According to GGA-PBEsol, Y3ZrAs4 in Cmmm, orthorhombic has an elastic Debye temperature of 370.5 K.

At the DFT-LDA level, CoNi3Cu4 in P-4m2, tetragonal shows a magnetic moment of 0.32 μB per atom.

At the GGA-PBEsol level, Pb3Hg2S4Te in R3m, rhombohedral shows a density of states within about 0.2 eV of the Fermi level of 0.102 states/eV per atom.

At the PET-OMAD-S (machine-learned potential) level, CdAs2 (cadmium diarsenide) in I4_122, tetragonal ((100) in-plane biaxial strain of +0.8%) shows an energy relative to the unstrained cell of 0.479 meV/atom and a mean in-plane stress, positive in tension of 0.389 GPa.

At the CHGNet 0.3.0 (machine-learned potential) level, hcp ruthenium ((0001) in-plane biaxial strain of +1.6%) shows a volume of 14.1 Å³ per atom. When unstrained Ru (P63/mmc) is measured, the volume is 13.57 Å³/atom (diffraction).

At the SevenNet-l3i5 (machine-learned potential) level, ordered Cd0.5Mg0.5S0.5Se0.5 in Pmm2, orthorhombic shows a volume of 26.5 Å³ per atom.

According to r²SCAN, TiPtSi in P6_3mc, hexagonal has a density of 9.759 g/cm³, a mean distance to the nearest neighbour of 2.515 Å, a lattice constant a of 4.120 Å, a lattice constant c of 6.275 Å and a shortest distance from Pt to another atom of 2.460 Å.

According to HSE06+D3(BJ), C6H8O4 in P1 (at 4 GPa) (remark: doubtful) has an electron effective mass of 2.22 electron masses.

According to r²SCAN, Rb2Au2HfTe4 in C2/m, monoclinic has a density of states within about 0.2 eV of the Fermi level of 0.094 states/eV per atom.

At the HSE level, NiBiF5 in C2/c, monoclinic (parallel spins) shows a magnetic moment of 0.29 μB per atom.

According to PET-OMat-S (machine-learned potential), CeAuGe in P6_3mc, hexagonal (-2.4% equibiaxial strain in (11-20), other strain components zero) has an energy relative to the unstrained cell of 15.08 meV/atom and a mean in-plane stress, positive in tension of -4.715 GPa.

At the r2SCAN+D4+SOC level, Cs2NaNF6 in Fm-3m, cubic (under 3 GPa pressure) shows a calculated band gap of 3.21 eV.

At the GGA-PBEsol level, ScIrRu2 in P4/mmm, tetragonal shows a formation energy of -0.22 eV per atom.

According to HSE06+D3, C14H24Si2 in C2/m has a lattice constant a of 13.92 Å, a lattice constant b of 10.51 Å, a lattice constant c of 5.592 Å, a density of 1.056 g/cm³, a mean distance to the nearest neighbour of 1.133 Å and a β of the conventional cell of 107.2 °. Experimentally, it has a = 14.083, b = 10.649, c = 5.723 Å (single crystal, 173 K, single-crystal X-ray diffraction, on the paper's own axes).

According to HSE06+D3, SnF4 (tin(IV) fluoride) in C2/c, monoclinic (under 1 GPa pressure) has a volume of 11.5 Å³ per atom. When SnF4 (I4/mmm) at ambient pressure is measured, the volume is 13.01 Å³/atom (diffraction).

At the PET-OMat-S (machine-learned potential) level, Pt8Sn in I4/mmm, tetragonal ((110) in-plane biaxial strain of -1.6%) shows an energy relative to the unstrained cell of 2.980 meV/atom and a mean in-plane stress, positive in tension of -2.204 GPa.

At the MACE-MPA-0 (machine-learned potential) level, Zr2FeRh in Cmmm, orthorhombic shows a formation energy of -0.49 eV per atom.

At the GGA-PBEsol level, SrGa4Ge3 in P4/mmm, tetragonal (remark: without LO-TO splitting) shows a highest zone-center phonon of 179 cm⁻¹.

At the vdW-DF-cx level, TiVPtS6 in Cm, monoclinic shows a largest spin moment on one atom of 1.027 μB.

According to GGA-PBEsol, ordered Al0.75Ga0.25O in C2, monoclinic ((001) in-plane biaxial strain of +2%) has a hole mass (harmonic mean over directions) of 1.136 m_e, a median energy of the optical transitions of 6.224 eV, an energy relative to the unstrained cell of 8.717 meV/atom and a mean in-plane stress, positive in tension of 5.527 GPa.

According to r²SCAN, ordered Hg0.25Zn0.75S0.75Te0.25 in R3m, rhombohedral has a volume of 23.0 Å³ per atom.

According to r²SCAN, MnPtCoSn in F-43m, cubic (remark: doubtful: the cell is unstable against strain in DFT) has a bulk modulus of 163 GPa.

According to r²SCAN, Nb2RuAg3 in P6_3/mmc, hexagonal has a calculated band gap of 0.00 eV.

According to r²SCAN, CuZn2GaTe4 in I-42m, tetragonal has a formation energy of -0.46 eV per atom.

At the r²SCAN level, Lu2MoWN6 in R3 shows a lattice constant a of 5.478 Å, a lattice constant c of 14.12 Å, a density of 9.690 g/cm³ and a mean distance to the nearest neighbour of 1.948 Å.

According to r2SCAN+D3(BJ), ordered AlSe0.5S0.5 in P2_1/m, monoclinic (using the Ga2SeS cell parameters) has a calculated band gap of 1.47 eV.

At the PET-OMat-S (machine-learned potential) level, Fe3CoSi4 in R3, rhombohedral shows a formation energy of -0.53 eV per atom.

According to r²SCAN, Sc2Ni9Ga in P4/mmm, tetragonal ((001) in-plane biaxial strain of +2.4%) (remark: doubtful) has a volume of 12.2 Å³ per atom.

According to vdW-DF-C09, CoCr2Se4 in C2/m (+3% biaxial strain in the (001) plane) has a magnetic moment of 1.00 μB per atom.

According to GGA-PBEsol, In2Al2NAs3 in P3m1, trigonal has a density of states within about 0.2 eV of the Fermi level of 0.114 states/eV per atom.

At the rMS-RPBEl level, CrHfPt6 in P4/mmm, tetragonal shows a density of states within about 0.2 eV of the Fermi level of 0.884 states/eV per atom, a spin polarisation near the Fermi level of 44.37 % and a largest spin moment on one atom of 3.228 μB.

At the rev-vdW-DF2 level, gamma-gallium selenide (uniaxial strain ∥ [11-20]: +0.5%) shows an electron effective mass of 0.09 electron masses. Measurements on unstrained GaSe (phase not stated) find an electron mass of 0.5 m_e (in the basal plane).